DFT results

We ran DFT (r2SCAN) on spinel LiTi2O4 in Fd-3m and found that its E_form is -3.10 eV per atom. When InS₃Si in P3̄1m is calculated with r2SCAN+rVV10, the computed minimum direct band gap is 2.38 eV. We ran DFT (r2SCAN) on Ir₃Ti₄ in P1̄ and found that its mean atomic volume is 14.9 Å³/atom. We ran DFT (r2SCAN) on Ba₂O₅S in Ibam and found that its net spin moment is 0.00 μ_B/atom. When AgAs₂LaZn in P2/m is calculated with a fit to the RPA's screening (on r2SCAN's bands), the inverse screening radius is 1.27 Å⁻¹. We ran r2SCAN+rVV10 on Bi₅RbTi₃ in P6/mmm (treated as non-magnetic) and found that its E_form is -0.36 eV per atom. We ran DFT (r2SCAN) on Ir5Sn7 in I4mm and found that its E_form is -0.27 eV per atom. We ran DFT (r2SCAN) on Ba₂CuS₃ in Immm and found that its E_form is -1.66 eV per atom. We ran DFT (r2SCAN) on the γ′-trinickel aluminide (221) surface and found that its E_vac − EF is 4.54 eV. When B₂CoNb in Pnma is calculated with DFT (r2SCAN), the compression modulus is 277 GPa. When S₆Sn₅ in P1̄ (start: HSE06) is calculated with GW (G₀W₀@HSE06), the computed energy band gap is 1.49 eV. When BiNaO₂ in C2/c is calculated with DFT (r2SCAN), the compression modulus is 48 GPa. We ran PBEsol+DMFT at 600 K with a fixed double counting, paramagnetic on AgMn₂Ti₃ in P4/mmm and found that its band gap of the paramagnetic state from DMFT is 0.0 eV, its DMFT mass renormalization is 1.22, its γ per formula unit (DMFT) is 13.7 mJ/(mol K²), its largest instantaneous local magnetic moment along one axis from DMFT is 1.84 Bohr magnetons and its maximum persistent local magnetic moment along one axis in the paramagnetic state (DMFT) is 0.19 Bohr magnetons. When the alpha-zinc metaphosphate (110) surface is calculated with r2SCAN+rVV10, the surface energy is 0.70 J/m². We ran DFT (r2SCAN) on Ti6PdIn in Pm-3 and found that its computed energy band gap is 0.00 eV. We ran DFT (r2SCAN) on Ga₂P₄SiZn in I4̄2m and found that its mean atomic volume is 19.6 Å³/atom. We ran r2SCAN+DMFT at 600 K with a fixed double counting, paramagnetic on C₂HfNb₂ in C2/c and found that its band gap of the paramagnetic state from DMFT is 0.0 eV, its DMFT mass renormalization is 1.06, its γ per formula unit (DMFT) is 5.6 mJ/(mol K²) and its DMFT instantaneous local magnetic moment is 1.678 Bohr magnetons. We ran DFT (r2SCAN) on the In₅Ni₃Tm₂ (151) surface in Cmc2₁ (treated as non-magnetic) and found that its surface energy is 1.21 J/m². We ran DFT (r2SCAN) on the (111) surface of Sc2FeRh5B2 in P4/mbm and found that its surface energy is 2.36 J/m². We ran DFT (r2SCAN) on Tl-1201 (TlSr2CuO5) in P4/mmm and found that its compression modulus is 119 GPa. When AgGaS₄Zn₂ in I4̄2m is calculated with a fit to the RPA's screening (on r2SCAN's bands), the inverse screening radius is 1.27 Å⁻¹. We ran hybrid DFT (HSE06) on AsGePZn in I2₁2₁2₁ and found that its computed minimum direct band gap is 1.68 eV and its computed band gap with SOC is 1.59 eV. When angelellite (As₂Fe₄O₁₁) in P1̄ is calculated with r2SCAN+U, the mean atomic volume is 11.2 Å³/atom. Experiment gives As2Fe4O11 (P-1) a volume of 11.08 Å³/atom (diffraction). When Ca₂In in Pnma is calculated with DFT (r2SCAN), the E_form is -0.47 eV per atom.